{"formula": "PtCo3Si4", "sg": "R3", "xc": "PET-OMat-S (machine-learned potential)", "ΔE_f [eV/atom]": -0.52}
{"formula": "TiAl2CaO6", "sg": "I-42m", "xc": "RPBE", "ΔE_f [eV/atom]": -2.63}
{"formula": "L12 Cu3Au", "xc": "AM05", "ΔE_f [eV/atom]": -0.04, "lab value": "formation enthalpy = -29 kJ/mol, or -0.074 eV/atom (320 K)"}
{"formula": "Zr4GeAs7", "sg": "Pm", "xc": "r²SCAN", "ΔE_f [eV/atom]": -0.95}
{"formula": "Ni2GeSi", "sg": "P21/m", "xc": "PET-OMat-S (machine-learned potential)", "ΔE_f [eV/atom]": -0.38}
{"formula": "VMn2Rb3O6", "sg": "P-1", "xc": "PBE+U", "ΔE_f [eV/atom]": -2.00}
{"formula": "PtCoSi4", "sg": "I41/amd", "xc": "GGA-PBE", "remark": "doubtful: it includes the strain energy of another functional's geometry", "ΔE_f [eV/atom]": -0.43}
{"formula": "Be3CdSeTe3", "sg": "Pmm2", "xc": "GGA-PBEsol", "ΔE_f [eV/atom]": -0.40}
{"formula": "Nb2HfC2Si", "sg": "P3m1", "xc": "GGA-PBE", "ΔE_f [eV/atom]": -0.62}
{"formula": "Ir3PtGeSi3", "sg": "Pm", "xc": "PET-OMat-S (machine-learned potential)", "ΔE_f [eV/atom]": -0.63}
{"formula": "InNaF4", "sg": "R-3m", "xc": "GGA-PBE", "ΔE_f [eV/atom]": -2.56}
{"formula": "WTa2CN2", "sg": "Pm", "xc": "WC", "remark": "doubtful: it includes the strain energy of another functional's geometry", "ΔE_f [eV/atom]": -0.74}
{"formula": "NbSrSbS6", "sg": "P312", "xc": "r²SCAN", "remark": "doubtful: it includes the strain energy of another functional's geometry", "ΔE_f [eV/atom]": -0.97}
{"formula": "Cr2Pb2Te5", "sg": "P-3m1", "xc": "DFT-LDA", "remark": "doubtful: it includes the strain energy of another functional's geometry", "ΔE_f [eV/atom]": 0.00}
{"formula": "HfMoC2", "sg": "P4/mmm", "xc": "MACE-MPA-0 (machine-learned potential)", "ΔE_f [eV/atom]": -0.41}
{"formula": "ZnTlPt2", "sg": "P4/mmm", "xc": "DFT-LDA", "remark": "doubtful: it includes the strain energy of another functional's geometry", "ΔE_f [eV/atom]": -0.19}
{"formula": "Sn2AsPCl2", "case": "sheet", "xc": "PBEsol+D3(BJ)", "remark": "doubtful: it includes the strain energy of another functional's geometry", "ΔE_f [eV/atom]": -0.27}
{"formula": "Mn3CaBa2O9", "sg": "Cmm2", "xc": "PBE+U", "ΔE_f [eV/atom]": -2.40}
{"formula": "CaZn2PBi", "sg": "Pmmm", "xc": "GGA-PBEsol", "ΔE_f [eV/atom]": -0.37}
{"formula": "Tl2PBr", "sg": "P4/mmm", "xc": "SevenNet-0 (machine-learned potential)", "ΔE_f [eV/atom]": -0.02}
{"formula": "GeGa2Se2Te2", "sg": "I-4m2", "xc": "r²SCAN", "ΔE_f [eV/atom]": -0.17}
{"formula": "NiTe", "sg": "P63/mmc", "xc": "revTPSS", "remark": "doubtful: it includes the strain energy of another functional's geometry", "ΔE_f [eV/atom]": -0.12, "lab value": "NiTe (NiAs type, P63/mmc): formation enthalpy = -8.52 kcal/mol (298 K)"}
{"formula": "NiGe2", "sg": "P-3m1", "xc": "MACE-MPA-0 (machine-learned potential)", "ΔE_f [eV/atom]": 0.02}
{"formula": "Ta2Ni3Ge", "sg": "P63/mmc", "xc": "GGA-PBE", "ΔE_f [eV/atom]": -0.33}
{"formula": "ZrSnPb2S2O4", "sg": "I4/m", "xc": "MACE-MPA-0 (machine-learned potential)", "ΔE_f [eV/atom]": -1.53}
{"formula": "Sn2AlAgO6", "sg": "P4/mmm", "xc": "GGA-PBEsol", "remark": "doubtful: it includes the strain energy of another functional's geometry", "ΔE_f [eV/atom]": -1.00}
{"formula": "SnPF", "sg": "P-6m2", "xc": "PET-MAD-S 1.6 (machine-learned potential)", "ΔE_f [eV/atom]": -0.54}
{"formula": "TiSnO2S2", "sg": "Cmmm", "xc": "MACE-MPA-0 (machine-learned potential)", "ΔE_f [eV/atom]": -1.39}
{"formula": "Ti2LaKO6", "sg": "Pmm2", "xc": "GGA-PBE", "ΔE_f [eV/atom]": -3.07}
{"formula": "eitelite MgNa2C2O6", "xc": "DFT-LDA", "ΔE_f [eV/atom]": -2.09}
{"formula": "SrSnHfTiO6", "sg": "F-43m", "xc": "GGA-PBE", "remark": "doubtful: it includes the strain energy of another functional's geometry", "ΔE_f [eV/atom]": -2.80}
{"formula": "NbAs", "sg": "I41md", "xc": "MS2", "ΔE_f [eV/atom]": -0.76}